First-principles data

mitrofanovite Pt3Te4 (space group R-3m) | PBE | unit cell dimension a: 4.042 angstrom | cell length c: 36.58 angstrom | mass density: 10.55 g/cm3 | average nearest-neighbor distance ⟨d_NN⟩: 2.667 angstrom | minimum distance between any two atoms: 2.633 angstrom; vs measured: a = 3.987, c = 35.361 Å (powder X-ray diffraction)
CrHf2CN2 (space group P3m1) | PBEsol | unit cell dimension a: 3.173 angstrom | cell length c: 7.349 angstrom | mass density: 11.64 g/cm3 | average nearest-neighbor distance ⟨d_NN⟩: 2.151 angstrom | minimum distance between any two atoms: 2.063 angstrom
HfNb3C4 (space group No. 166), Hf-site Ti (Ti(Hf)), 1 in 4 | r2SCAN | unit cell dimension a: 3.180 angstrom | cell length c: 31.21 angstrom | mean distance between the dopant and its 6 nearest neighbours: 2.239 angstrom | relative variation of the volume per atom: -1.054 %
Rb2KCrF6 (space group Fm-3m) | PBE | unit cell dimension a: 8.968 angstrom; vs measured: a = 8.817 Å (diffraction)
Sc2InN3 (space group Immm), Al substituting for Sc, 1 in 10 | PBEsol | unit cell dimension a: 3.198 angstrom | length of lattice vector b: 4.506 angstrom | cell length c: 9.528 angstrom | mean distance between the dopant and its 6 nearest neighbours: 2.153 angstrom | relative variation of the volume per atom: -1.448 %
Mg3Al2N4 (space group No. 15) | PBE | unit cell dimension a: 9.996 angstrom | length of lattice vector b: 7.261 angstrom | cell length c: 5.482 angstrom
fcc metallic silver, substitutional Pt (Pt(Ag)), 1 in 27 | r2SCAN | unit cell dimension a: 4.095 angstrom | mean distance between the dopant and its 12 nearest neighbours: 2.883 angstrom | relative variation of the volume per atom: -0.756 %
C15 HfNi2 (space group Fd-3m), Au substituting for Ni, 1 in 16 | PBE | unit cell dimension a: 6.978 angstrom | mean distance between the dopant and its 6 nearest neighbours: 2.552 angstrom | relative variation of the volume per atom: 2.398 %
LaYGeO5 (space group No. 7) | PBE | unit cell dimension a: 9.497 angstrom | length of lattice vector b: 7.248 angstrom | cell length c: 7.003 angstrom | lattice parameter β (conventional cell): 105.5 deg
IrNiSi2 (space group No. 31) | PBE | unit cell dimension a: 3.477 angstrom | length of lattice vector b: 5.265 angstrom | cell length c: 5.915 angstrom | mass density: 9.417 g/cm3 | average nearest-neighbor distance ⟨d_NN⟩: 2.368 angstrom | minimum distance between any two atoms: 2.361 angstrom
TlBPAs (space group No. 160), As-site Ge (Ge(As)), 14.3% Ge | PBEsol | unit cell dimension a: 3.717 angstrom | cell length c: 19.58 angstrom | mean distance between the dopant and its 3 nearest neighbours: 2.211 angstrom | relative variation of the volume per atom: -0.969 %
ordered SnAs0.75P0.25 (space group No. 221), Sn-site Al (Al(Sn)) (next to 6 As), 1 in 16 | PBE | unit cell dimension a: 5.727 angstrom | mean distance between the dopant and its 6 nearest neighbours: 2.724 angstrom | relative variation of the volume per atom: -1.552 %